cubic ZnCo2Ga [Fm-3m] / HISS / atomic volume 11.2 Å3/atom
Cs2AgRhCl6 [P-3m1] / vdW-DF3-opt2 / atomic volume 27.5 Å3/atom
hexagonal Hf3ZrV2N6 [P-6m2] / MACE-MPA-0 (machine-learned potential) / atomic volume 10.8 Å3/atom
rhombohedral KTaF6 [R-3] / r2SCAN+rVV10 / atomic volume 23.1 Å3/atom
rhombohedral SrCO3 [R3m], biaxial ε∥ = -1.5%, (11-20) plane / r2SCAN / atomic volume 12.5 Å3/atom; vs expt.: unstrained SrCO3 (Pnma): volume = 12.95 Å³/atom (diffraction)
hexagonal Ta2NbSn3Se6 [P-62m] / PBEsol / atomic volume 22.9 Å3/atom
V2Rh3 [Immm], at 8 GPa / PBEsol / atomic volume 12.9 Å3/atom
orthorhombic In3AlP3As [Amm2], biaxial ε∥ = -1.2%, (010) plane / r2SCAN+D3(BJ)-ATM / atomic volume 24.3 Å3/atom
hexagonal RuWP2 [P63/mmc] / r2SCAN+rVV10 / atomic volume 14.2 Å3/atom
fluorite-type PtSn2 / HSE03 / atomic volume 22.6 Å3/atom; vs expt.: volume = 22.25 Å³/atom (diffraction)
rhombohedral SrAg2PbCl6 [R-3], ε_[1-100] = -0.75%, uniaxial / r2SCAN / atomic volume 29.3 Å3/atom
tetragonal TaTiNbAu [P4mm] / SOGGA11 / atomic volume 17.7 Å3/atom
rhombohedral Ba2IrCu [R3m] / PET-OMAD-S (machine-learned potential) / atomic volume 34.6 Å3/atom
tetragonal NbSe4 [P4/mcc] / HSE06 / atomic volume 22.2 Å3/atom
tetragonal MoRu2Si [P4/mmm] / PBEsol / atomic volume 13.3 Å3/atom
trigonal TaVCSi [P-3m1] / r2SCAN / atomic volume 12.5 Å3/atom